First-principles data

## FeRuBi$_{2}$O$_{6}$ (space group R3)
PBEsol results
remark: doubtful
energy of formation: -1.15 eV per atom

## Zr2VRu3Si3 (space group Amm2), -1% biaxial strain in the (001) plane
PBE results
net moment: 0.13 μB per atom

## SnTiSr$_{2}$O$_{6}$ (space group P4/mmm), at a pressure of 4 GPa
HSE06+D3(BJ)-ATM results
calculated band gap: 3.51 eV

## Sb$_{2}$OS$_{2}$, isolated sheet, uniaxially strained in-plane by +2.4%, normal to a shortest lattice vector
HSE06 results
calculated band gap: 2.78 eV

## RuPtGeSi (space group Pm)
PBEsol results
density: 11.25 g/cm³
mean distance to the nearest neighbour: 2.445 Å
lattice constant a: 5.729 Å
lattice constant b: 3.199 Å
lattice constant c: 6.390 Å
β of the conventional cell: 90.09 °

## ordered Ga$_{0.875}$Al$_{0.125}$N (space group P3m1), (0001) biaxial strain, ε = +1%
MACE-MPA-0 (machine-learned potential) results
energy relative to the unstrained cell: 2.818 meV/atom
mean in-plane stress, positive in tension: 3.856 GPa

## cubic perovskite SnPbO$_{3}$ (space group Pm$\bar{3}$m)
PBE results
volume: 14.3 Å³ per atom
measured: SnPbO3 (Fd-3m): volume = 15.39 Å³/atom (diffraction)

## wurtzite Si$_{0.5}$Ge$_{0.5}$ (space group P6$_{3}$mc)
PBEsol results
remark: without LO-TO splitting
top optical phonon: 407 cm⁻¹
measured: Si0.5Ge0.5 (diamond-type random alloy, Fd-3m): highest zone-centre phonon = 490 cm⁻¹ (film, 300 K, Raman scattering)